Calculated properties

formula; symmetry; case; functional; remark; result; experimental value
CaRu2O5; Pnma; -; DFT-r2SCAN; -; "mass per unit volume 5.96 g/cm³; energy above the lowest-energy combination of other phases 12 meV atom⁻¹; E_coh per atom 5.34 eV per atom"; -
full-Heusler Co2FeAl; -; -; DFT-r2SCAN; -; E_form -0.4 eV per atom; Co2FeAl (alloy, Pm-3m): formation enthalpy = -90 kJ/mol (298 K, high-temperature direct synthesis calorimetry)
CdCr3S4; Pmn21; -; DFT-r2SCAN; -; "mass per unit volume 4.13 g/cm³; energy above the lowest-energy combination of other phases 193 meV atom⁻¹; E_coh per atom 3.62 eV per atom"; -
BaIn2Ge2As2; P-3m1; -; r²SCAN+rVV10; -; volume per atom 28 Å³/atom; -
NaMoSi2O6(11-1) slab; C2/c; -; DFT-r2SCAN; -; γ_surf 1.2 J/m^2; -
Ba2MgIrO6(11-20) slab; R-3m; -; DFT-r2SCAN; -; γ_surf 1.0 J/m^2; -
Ga2Hf2O7; Pc; -; the learned potential PET-MAD, at its own relaxed structure and not DFT's; -; "MLIP-relaxed volume 13.60 Å³/atom; MLIP formation energy (MLIP-relaxed structures) -2.338 eV per atom; ML-potential decomposition energy (negative if stable, all structures relaxed with the same potential) 690 meV atom⁻¹"; -
LiGeTe2; P2/m; -; r²SCAN+rVV10; -; "mass per unit volume 4.98 g/cm³; energy above the lowest-energy combination of other phases 22 meV atom⁻¹; E_coh per atom 3.13 eV per atom"; LiGeTe2 (triclinic): density = 4.9 g/cm³ (X-ray density)
V6CoP; Pm-3; -; DFT-r2SCAN; -; volume per atom 12 Å³/atom; -
BaVAg6; P4/nmm; -; DFT-r2SCAN; -; "maximum on-site magnetic moment 2.62 μ_B; J_s 0.00 T; magnitude of the spin polarisation of the Fermi-level density of states 0.00 %; energy gain of the FM state over the most stable alternative spin configuration -75 meV per magnetic atom"; -
NaGaSn; P63mc; -; r²SCAN+rVV10; -; calculated E_g 0.0 eV; -
Mg2(CO3)F2; C2/c; -; r²SCAN+U; -; mass per unit volume 3.09 g/cm³; -
Sc2FeRh(311) slab; Fm-3m; -; DFT-r2SCAN; -; work function Φ 3.2 eV; -
HfTi2Co4Sn2Sb(100) slab; Imm2; -; DFT-PBEsol; -; γ_surf 1.9 J/m^2; -
La3ScO6; P21/m; no spin; r²SCAN+U; -; E_form -3.8 eV per atom; -
Cd3Sb2S; P-6m2; -; rev-vdW-DF2; -; E_form -0.1 eV per atom; -
NaTaWN4; Pnma; -; DFT-r2SCAN; -; volume per atom 13 Å³/atom; -
ilmenite-type zinc metagermanate; -; -; DFT-r2SCAN; -; "shear modulus μ 63 GPa; E 171 GPa"; -
Co9Si; R-3m; -; DFT-r2SCAN; -; energy of the FM state above the lowest magnetic order (collinear or noncollinear) 0.0 meV per magnetic atom; -
Cr2Mo4O9; P-3c1; transition: Néel; HSE06 fit to orders, Monte Carlo; -; T_N from exchange constants fitted to HSE06 energies of spin configurations 1038 K; -
CoFeIn2O6; P3m1; -; r²SCAN+U; the magnetic order is undecided; net magnetic moment μ 0.0 μB/atom; -
TiNb2Fe4Sn; P4/mmm; -; DFT-r2SCAN; -; bulk elastic modulus 146 GPa; -
CoRhGe; Cmcm; double counting: fixed, bands: r2scan, kelvin: 600; r²SCAN+DMFT at 600 K with a fixed double counting; -; DMFT magnetic-ion character of the band-edge states (lesser of the two edge values, 0 if there is no gap or a broad band defines it) 0.00 %; -
Mn4Si; Pm-3m; -; DFT-r2SCAN; -; bulk elastic modulus 51 GPa; -